Simulation summary

Crystal; Space group; observed; Functional; Bulk modulus [GPa]
L21 Pd₂MnAl; -; -; r2SCAN meta-GGA; 155
ScMnRh2; P4/mmm; -; r2SCAN meta-GGA; 159
Hf₆C₅N; C2/m; -; DFT (PBEsol); 256
nevskite (bismuth monoselenide); P3̄m1; -; r2SCAN+D4; 33
InWO₄; Cmmm; -; r2SCAN meta-GGA; 214
Y₄Ge₅Si₂; P2/m; -; r2SCAN meta-GGA; 83
Zn₃Mn₉O₁₆; P4̄m2; -; r2SCAN+U; 153
Hf₂TiSi₂; P4/mbm; -; DFT (PBEsol); 154
Rb₂TeSe₄; C2/m; -; r2SCAN+rVV10; 21
half-Heusler MnPdSb; F-43m; -; r2SCAN meta-GGA; 103
Ba₂LaInSe₅; Cmc2₁; -; r2SCAN+rVV10; 38
La₃Pd₇Ge₄; Immm; -; r2SCAN meta-GGA; 100
Ag₂ZnSnS₄ (AZTS); I4̄; -; r2SCAN meta-GGA; 61
Pd5Se4; I4/m; -; r2SCAN meta-GGA; 70
Ho₃Pt₂Ga₉; Immm; -; r2SCAN meta-GGA; 101
EuNiN; Pnma; -; r2SCAN meta-GGA; 93
YCu2Ga2; I4/mmm; -; r2SCAN meta-GGA; 103
Hf₂NbGe₂; P4/mbm; -; r2SCAN meta-GGA; 159
Mn15Ni16Zn; Fm-3m; -; r2SCAN meta-GGA; 153
Ce₄Rh₄Si₃; C2/c; -; r2SCAN meta-GGA; 88
chalcopyrite copper indium disulfide; I4̄2d; bulk modulus 75 GPa; r2SCAN meta-GGA; 74
Sc₃Te; Cmcm; -; DFT (PBEsol); 71
hexagonal ZrP; P63/mmc; -; r2SCAN meta-GGA; 142
1T-RhTe2; P-3m1; -; r2SCAN+rVV10; 59
Ca₂Au₃As; Cmce; -; r2SCAN meta-GGA; 67
Ba₂AgO₂Cl₂; I4/mmm; -; r2SCAN+rVV10; 65
CaNb2Ir2; I4/mmm; -; r2SCAN meta-GGA; 157
Cd₂ZnTe₃; Cc; -; r2SCAN+rVV10; 46
CuTiO₃ (copper(II) titanate); P2₁/c; -; r2SCAN meta-GGA; 168
NiAs-type platinum monobismuthide; -; -; r2SCAN+rVV10; 125
Ag2Al2Te3Se; C2; -; r2SCAN+rVV10; 52
Y₂AlGe₃; Pnma; -; DFT (PBEsol); 80